[HSEsol] rock-salt NaF (space group Fm-3m, cubic): elastic tensor component C33 = 111 GPa, elastic tensor component C44 = 29.2 GPa, elastic tensor component C66 = 29.2 GPa; vs measured: C44 = 28 GPa (single crystal)
[HSE06] Ba6Al4(B6O13)(B6O14)(BO3)2 (space group P-1, triclinic), with r2SCAN cell and atomic positions: calculated E_g^dir = 6.29 eV
[r2SCAN+D3] modified-fluorite RuO2: elastic tensor component C33 = 457 GPa, elastic tensor component C44 = 178 GPa, elastic tensor component C66 = 178 GPa; vs measured: C44 = 144 GPa (cubic Pa-3, Brillouin scattering)
[LDA] monoclinic SmNbO4: electronic dielectric constant = 4.98
[LAK] skutterudite IrAs3: shear modulus (isotropic average) = 92.2 GPa, orientation-averaged Young's modulus = 223 GPa, aggregate Poisson's ratio = 0.207, elastic tensor component C11 = 258 GPa, elastic tensor component C12 = 61.3 GPa, elastic tensor component C13 = 61.3 GPa
[PBE] tetragonal Mn2B (space group I4/mcm): E_f = -0.40 eV atom⁻¹; vs measured: formation enthalpy = -91.6 kJ/mol (tetragonal, 298 K)
[r2SCANh] monazite-(Nd) (NdPO4): elastic tensor component C33 = 206 GPa, elastic tensor component C44 = 58.7 GPa, elastic tensor component C66 = 55.7 GPa
[r2SCAN] orthorhombic PbBr2: atomisation energy per atom = 2.89 eV atom⁻¹; vs measured: cohesive energy = 166.3 kcal/mol, or 2.404 eV per atom
[PBEsol] LuFe2O4 (space group R-3m, rhombohedral): E_f = -2.01 eV atom⁻¹
[r2SCAN] perovskite YTiO3 (space group Pnma, orthorhombic): E_f = -3.53 eV atom⁻¹
[HSE06] K2SiO3 (space group P21/c) (remark: it relaxed far from the starting structure): E_f = -2.40 eV atom⁻¹; vs measured: K2SiO3 (phase not stated): formation enthalpy = -372.5 kcal/mol (298 K, crystalline, from the elements)
[r2SCANh] type-I clathrate Ba4Au3Ge20: atomic volume = 23.4 Å^3/atom; vs measured: volume = 23.32 Å³/atom (diffraction)
[PBE] orthorhombic PdS2: atomic volume = 22.5 Å^3/atom; vs measured: volume = 18.99 Å³/atom (diffraction)
[LDA] Y3Al5O12 garnet: lattice parameter a = 11.879 Å; vs measured: a = 12.01 Å (cubic, 300 K)
[HSEsol] Ba6SbB3S12 (space group P21/c): calculated electronic band gap = 3.25 eV
[r2SCANh] EuBiW2O9 (space group Pnma, orthorhombic): calculated E_g^dir = 1.77 eV
[HSE06+D3] LuFeO3 orthoferrite: Fe spin moment = 3.96 Bohr magnetons; vs measured: LuFeO3 (P63cm): ordered moment = 2.84 μB (for Fe, at 6 K, by neutron diffraction, on a bulk sol-gel sample)
[revTPSS] 211 MAX phase Ti2AlC: lattice parameter a = 3.048 Å, c lattice constant = 13.659 Å; vs measured: a = 3.04, c = 13.6 Å (powder, XRD)
[optB86b-vdW] wurtzite-derived Zn2PN3: lattice parameter a = 9.346 Å, lattice parameter b = 5.464 Å, c lattice constant = 4.965 Å; vs measured: a = 9.378, b = 5.477, c = 4.924 Å (powder X-ray diffraction, on the paper's own axes)
[optB86b-vdW] monoclinic Ga2S3 (space group Cc) (remark: without LO-TO splitting): highest optical phonon frequency at Γ = 384 cm-1; vs measured: highest zone-centre phonon = 411 cm⁻¹ (powder, infrared spectroscopy)
[HSE06] rock-salt HfN (space group Fm-3m): atomic volume = 11.5 Å^3/atom; vs measured: volume = 11.53 Å³/atom (diffraction)
[BLYP] CdI2-type MgI2 (remark: it relaxed far from the starting structure): lattice parameter a = 4.312 Å, c lattice constant = 11.940 Å; vs measured: a = 4.14 Å (CdI2 type)
[r2SCAN+D4] Zn2Te3O8 (space group C2/c): ε(0) = 16.8; vs measured: static permittivity = 16.2 (polycrystal, microwave measurement)
[LAK] body-centered cubic K: lattice parameter a = 5.276 Å; vs measured: a = 5.247 Å (bcc)
[DD-r2SCANH with spin-orbit coupling] α-CsCl (space group Pm-3m), on the r2SCAN+rVV10 structure: calculated E_g^dir = 8.42 eV; vs measured: band gap = 8.3 eV
[vdW-DF3-opt2] MoI2 (space group Cmce): lattice parameter a = 15.693 Å, lattice parameter b = 12.574 Å, c lattice constant = 12.570 Å; vs measured: a = 15.803, b = 12.562, c = 12.562 Å (diffraction, on the paper's own axes)
[vdW-DF2] Ni2P (space group P-62m, hexagonal): lattice parameter a = 6.035 Å, c lattice constant = 3.516 Å; vs measured: a = 5.85, c = 3.37 Å (Fe2P type)
[r2SCAN0] GdFe3(BO3)4 (space group R32, rhombohedral): E_f = -2.61 eV atom⁻¹
[PBE] rock-salt MnO (space group Fm-3m): calculated E_g^dir = 1.41 eV
[r2SCAN0] scheelite-type HfGeO4: shear modulus (isotropic average) = 115 GPa, orientation-averaged Young's modulus = 299 GPa, aggregate Poisson's ratio = 0.305, elastic tensor component C11 = 473 GPa, elastic tensor component C12 = 195 GPa, elastic tensor component C13 = 154 GPa
[vdW-DF3-opt2] cubic double perovskite Ba2ZnWO6: lattice parameter a = 8.124 Å; vs measured: a = 8.122 Å (experimental value quoted from Iwakura et al.)
[revPBE+D3] Ta4AlC3 (space group P6_3/mmc, hexagonal): atomic volume = 12.4 Å^3/atom; vs measured: volume = 12.64 Å³/atom (293 K, diffraction)